{"formula": "hexagonal perovskite BaNiO3", "case": "Ge substituting for O, substitution level 1/18", "xc": "MS-PBEl", "total spin moment per cell [Bohr magnetons]": 2, "largest atomic spin magnetic moment [Bohr magnetons]": 0.766}
{"formula": "HfTaSi", "case": "(100) film, about 11 Å thick (on the ordered crystal's own axes), with Nb for the outermost Ta", "xc": "BEEF-vdW", "density of states within about 0.2 eV of the Fermi energy [states/eV per atom]": 0.745}
{"formula": "Hf3TiIn", "sg": "Cmcm, No. 63", "case": "(001) face, 6.5 Å thick film", "xc": "r2SCAN", "work function Φ [eV]": 3.93}
{"formula": "Zr5RuFe4", "sg": "P4/mmm, No. 123", "case": "(110) face, 4.5 Å thick film", "xc": "r2SCAN", "magnetization M [Bohr magnetons per atom]": 0.50}
{"formula": "wolframite-type MgMoO4", "sg": "P2/c, No. 13", "case": "(001) face, 9.8 Å thick film", "xc": "HISS", "theoretical smallest valence-to-conduction band gap at the same k-point [eV]": 5.398, "observed": "bulk MgMoO4 (C2/m): band gap = 4.97 eV (single crystal, optical absorption edge)"}
{"formula": "PtAgCuAl3", "sg": "Pmm2, No. 25", "case": "neutral antisite Pt on the Ag sublattice, simulation box of 24 atoms", "xc": "PBEsol", "density of states within about 0.4 eV of the Fermi energy [states/eV per atom]": 0.392}
{"formula": "CaLa2HfO6", "sg": "P21/c, No. 14", "xc": "PBEsol", "elastic Debye temperature θ_D [K]": 421.0}
{"formula": "T′-La2CuO4", "sg": "I4/mmm", "case": "V substituting for Cu, 1 in 5", "xc": "HSE06", "density of states within about 0.4 eV of the Fermi energy [states/eV per atom]": 0.040, "spin polarization near E_F [%]": -0.57, "total spin moment per cell [Bohr magnetons]": 1, "largest atomic spin magnetic moment [Bohr magnetons]": 0.740}
{"formula": "WPt6Cu", "sg": "P4/mmm", "case": "Ag substituting for Cu, 1 in 4", "xc": "r2SCAN+rVV10", "substitution energy E_sub [eV]": 0.44}
{"formula": "BaPtBi3", "sg": "Pmn21, No. 31", "case": "(010) face, 6.5 Å thick film", "xc": "vdW-DF3-opt2", "remark": "doubtful: it includes the strain energy of another functional's geometry", "surface formation energy [J m⁻²]": 0.42}
{"formula": "Ca2RuGa3", "sg": "P63/mmc, No. 194", "case": "(10-10) face, 14.2 Å thick film", "xc": "PBEsol", "work function Φ [eV]": 2.74}
{"formula": "Sb6S2Se3Te4", "sg": "P1", "case": "neutral Se vacancy (site 2 of 3), 30-atom cell", "xc": "rev-vdW-DF2", "theoretical largest gap near E_F [eV]": 0.331, "theoretical highest occupied to lowest unoccupied eigenvalue gap [eV]": 0.331}
{"formula": "Al6C3N2", "sg": "R-3m, No. 166", "case": "Ti substituting for Al (next to 1 N), substitution level 1/24", "xc": "r2SCAN+D3(BJ)-ATM", "remark": "doubtful: the moment doesn't fit the electron count, so bands are partly filled on this k-mesh", "total spin moment per cell [Bohr magnetons]": 1.25, "largest atomic spin magnetic moment [Bohr magnetons]": 0.608}
{"formula": "W3ReS4Se4", "sg": "Pmm2, No. 25", "case": "neutral S-site vacancy (next to 1 Re and 2 W), 24-atom cell, μ_i = μ_i(pure element)", "xc": "PET-OMat-S (machine-learned potential)", "remark": "doubtful: it includes the strain energy of another functional's geometry", "formation energy E_f [eV]": 2.21}
{"formula": "Ra2YOsO6", "sg": "Fm-3m, No. 225", "xc": "BEEF-vdW", "remark": "not the ground state", "largest atomic spin magnetic moment [Bohr magnetons]": 2.019}
{"formula": "thortveitite-type Sc2Ge2O7", "case": "Cr substituting for Ge, substitution level 1/6", "xc": "PBEsol", "substitution energy E_sub [eV]": -0.17}